{"compound": "Lu2SeS2", "space_group": "No. 15", "method": "DFT-HSE06", "computed band gap Eg [eV]": 3.13}
{"compound": "Ga15HfSn7IrO40", "space_group": "No. 1", "method": "r2SCANh", "computed band gap Eg [eV]": 1.70}
{"compound": "Rh15B16IO48", "space_group": "P-1", "method": "B3LYP", "computed band gap Eg [eV]": 2.16}
{"compound": "RaSi3O7", "space_group": "No. 4", "method": "DFT-HSE06", "computed band gap Eg [eV]": 6.38}
{"compound": "Si2P3H", "space_group": "No. 9", "method": "DFT-HSE06", "computed band gap Eg [eV]": 1.98}
{"compound": "strontium bismuth tantalum oxide (Sr2BiTaO6)", "space_group": "No. 14", "method": "r2SCAN+rVV10", "computed band gap Eg [eV]": 2.78}
{"compound": "calcium telluride (CaTe)", "space_group": "No. 194", "method": "DFT-HSE06", "computed band gap Eg [eV]": 2.36, "experimental value": "CaTe (Fm-3m): optical gap 4.1 eV"}
{"compound": "indium gallium sulfide (InGaS2)", "space_group": "No. 140", "method": "r2SCAN+rVV10", "computed band gap Eg [eV]": 0.00}
{"compound": "lithium bismuth nickel oxide (LiBiNi30O32)", "space_group": "No. 123", "method": "r2SCAN+U", "computed band gap Eg [eV]": 2.01}
{"compound": "La4Cu4O4SeS3", "space_group": "No. 99", "method": "DFT-HSE06", "computed band gap Eg [eV]": 2.85}
{"compound": "CuSiP2", "space_group": "No. 122", "method": "DFT-r2SCAN", "computed band gap Eg [eV]": 0.00}
{"compound": "strontium europium telluride (Sr2Eu2Te3)", "space_group": "No. 166", "method": "r2SCAN+rVV10", "computed band gap Eg [eV]": 0.00}